First-principles data

1. ordered Ta0.25Nb0.75N (space group #25), -2% (001) biaxial strain: PBE density of states within about 0.2 eV of the Fermi level 0.198 states/eV per atom, mean in-plane stress, positive in tension -13.98 GPa
2. TaAs (tantalum arsenide) (space group #187), +3% (0001) biaxial strain, out-of-plane dimension fixed: rSCAN density of states within about 0.2 eV of the Fermi level 0.159 states/eV per atom, mean Fermi velocity 3.805 10⁵ m/s, energy relative to the unstrained cell 33.70 meV/atom, mean in-plane stress, positive in tension 9.733 GPa
3. Pt6ZnSi (space group #123): PBE density of states within about 0.2 eV of the Fermi level 0.650 states/eV per atom
4. gray antimony (Sb), -2.25% (10-10) biaxial strain, out-of-plane dimension fixed: PBEsol (remark: doubtful: the k-mesh, or the interpolation on it, may be too coarse) density of states within about 0.2 eV of the Fermi level 0.113 states/eV per atom
5. NbMoS3Se (space group #156), at 0.5 GPa: r2SCAN+D3(BJ) density of states within about 0.2 eV of the Fermi level 0.436 states/eV per atom
6. β-cobalt: PBE density of states within about 0.2 eV of the Fermi level 1.145 states/eV per atom, mean Fermi velocity 3.824 10⁵ m/s, spin polarisation near the Fermi level -73.89 %, shear modulus (Hill average) 99.79 GPa, Young's modulus (Hill average) 260.8 GPa, elastic constant C11 301.0 GPa [measured: Young's modulus 199.7 GPa (β (fcc), 298 K), C11 225 GPa (298 K); Co (ε, hcp, P63/mmc): shear modulus 77.3 GPa]
7. CuVO2S (space group #123), lattice parameters set to CdVO2S values: PBE density of states within about 0.2 eV of the Fermi level 0.309 states/eV per atom
8. AgGaSeTe (space group #160): optB88-vdW density of states within about 0.2 eV of the Fermi level 0.727 states/eV per atom, mean Fermi velocity 4.337 10⁵ m/s